Computed values

According to DFT (PBEsol), hexagonal Sc2NS(11-20) surface (P6_3/mmc) (8.3 Å thin film) has an E_vac − EF of 3.00 eV.

At the r2SCAN meta-GGA level, rhombohedral intermetallic SrPd2Al(10-10) surface (R-3m) (10.0 Å thin film) shows an E_vac − EF of 3.32 eV.

At the DFT (PBEsol) level, a (100)-oriented surface of tetragonal scandium aluminum silicide (ScAl2Si) (I-4m2) (7.7 Å thin film) shows an E_vac − EF of 3.93 eV.

According to HSE06 hybrid DFT, a free-standing 2D crystal of orthorhombic CoTeI (Pmmn) (1 monolayer) has an E_vac − EF of 5.06 eV.

At the r2SCAN+D3(BJ) level, the (110) surface of Nb3W4Mo4 (C2/m) (8.9 Å film) shows an E_vac − EF of 4.40 eV.

At the r2SCAN meta-GGA level, a (0001)-oriented surface of trigonal cobalt aluminum germanide (Co2AlGe2) (P-3m1) (4.7 Å thin film) shows an E_vac − EF of 5.04 eV.

At the HSE06 hybrid DFT level, tetragonal intermetallic TaNi4Al5(110) surface (P4/mmm) (8.0 Å thin film) shows an E_vac − EF of 4.65 eV.

According to r2SCAN+rVV10, triclinic intermetallic CoPt4Cu5(001) surface (P-1) (11.3 Å thin film) has an E_vac − EF of 5.11 eV.

At the SCAN+rVV10 level, hexagonal PdTe(10-10) surface (3.6 Å thin film) shows an E_vac − EF of 4.74 eV.

At the HSE12s level, the (100) surface of RhPt2B (Pmmn) (4.2 Å film) shows an E_vac − EF of 5.03 eV.

According to DFT (PBEsol), cubic intermetallic MgYPdAg(110) surface (F-43m) (7.2 Å thin film) has an E_vac − EF of 3.53 eV.

At the HISS+SOC level, a free-standing 2D crystal of 4Hb-TaS2 (P6_3/mmc) (3L) shows an E_vac − EF of 5.20 eV. As measured, TaS2 (P-3m1) has a work function of 5.2 eV.

According to r2SCAN+SOC, tetragonal intermetallic Sc5AuAl4(110) surface (P4/mmm) (9.5 Å thin film) has an E_vac − EF of 3.59 eV.

According to r2SCAN+SOC, monoclinic intermetallic LaIn3Bi2(001) surface (C2/c) (4.6 Å thin film) has an E_vac − EF of 4.13 eV.

According to DFT (PBEsol), tetragonal intermetallic AgIn5(110) surface (P4/mmm) (9.2 Å thin film) has an E_vac − EF of 4.06 eV.

According to HSE06+D3(BJ), a free-standing 2D crystal of monoclinic AgBrCl (Cm) (4L) (remark: doubtful) has an E_vac − EF of 6.71 eV.